Calculated properties

According to SOGGA, Au2CuSb2Sn (#160) (remark: doubtful: it includes the strain energy of another functional's geometry) has a formation energy of 0.01 eV per atom. At the r2SCAN level, K2AgTlI4 (P2/m) shows a formation energy of -1.18 eV per atom. According to HSE06, AgLi2LaP2 (#164) (uniaxial [0001] strain of +3%) has an average Poisson strain of -0.574 %. At the HSE06 level, Sc2Zr3N4 (#164) shows a theoretical VBM–CBM gap of 0.00 eV. At the v2-sregTM level, PdNi2Al (#123) (pressure: 2.5 GPa) shows a density of states within about 0.2 eV of the Fermi energy of 0.667 states/eV per atom, an average Fermi velocity of 3.054 10⁵ m/s, a degree of spin polarisation around EF of -62.07 % and a largest local magnetic moment (spin contribution) of 0.381 Bohr magnetons. At the PET-OMat-S (machine-learned potential) level, Nb3VC2N2 (#166) shows a bulk modulus B0 of 285 GPa. According to PET-OMAD-S (machine-learned potential), CdSnSeTe (#160) (remark: without LO-TO splitting) has a highest-frequency Γ mode without LO–TO splitting of 181 cm^-1. At the optPBE-vdW level, KLiS (#187) shows a softest optical mode frequency at q = 0 (negative if unstable) of 130.0 cm^-1. At the PET-OMat-S (machine-learned potential) level, RuGa2 (#123) shows a formation energy of -0.30 eV per atom. As measured, RuGa2 (Fddd) has a formation enthalpy of -123 kJ/mol (powder, high-temperature direct synthesis calorimetry). According to Stillinger-Weber (force field), CdHgZn4S6 (#156) has a softest optical mode frequency at q = 0 (negative if unstable) of 36.10 cm^-1. At the LDA level, BaAgZnAs2 (I-4m2) shows a density of states within about 0.2 eV of the Fermi energy of 0.385 states/eV per atom. According to PET-OMat-S+D3(BJ) (machine-learned potential), zinc-blende BeS (F-43m) (-2% uniaxial strain along [110]) has a cell volume per atom of 13.8 Å³ per atom. According to PBEsol, BiRhF6 (#148) (remark: doubtful) has a VRH Poisson's ratio of 0.192. According to PBEsol, RuCuAl (#129) (in the unit cell of FeCuAl) has a density of states within about 0.2 eV of the Fermi energy of 0.730 states/eV per atom. According to B3LYP, Ge5S2Te3 (Cm) has a theoretical Eg (direct) of 1.595 eV. At the r2SCAN level, SrSn4Se2S3 (#44) shows a Γ-point frequency of the computational cell's topmost phonon branch of 225.6 cm^-1.